Computed values

* Cs2MgBr4 (I4/mmm, no. 139): r²SCAN+rVV10 magnetic moment 0.00 μB/atom
* RbBiCl4 (P2/c, no. 13): r²SCAN+rVV10 average volume per atom 32.1 Å³/atom
* zinc-doped GaAs with a dopant concentration of 10^20.55 cm⁻³, grown at 800 °C and anion share 0.7: r²SCAN log₁₀(p/cm⁻³) 20.55, log10 of the solubility limit in cm⁻³ 20.67, supersaturation Δμ -0.0783 eV
* ReRh2Pt(001) surface (P4mm, no. 99): RPBE ΔE_ads of undissociated N2 at the RPBE level -0.40 eV
* Au2InGa2Sn (P-4m2), (100) surface: r²SCAN+rVV10 work function Φ 4.45 eV
* KCu5S3 (Aem2, no. 39): r²SCAN density 5.16 g/cm³, E_coh per atom 3.65 eV/atom
* LiIrGa2(111) surface (Fm-3m, no. 225): GGA-PBE γ_surf 0.82 J/m^2
* 2H-gallium monophosphide: HSE calculated minimum direct energy gap 2.17 eV; vs expt.: GaP (P63mc): band gap = 2.19 eV (nanostructure, film, 10 K, photoluminescence excitation)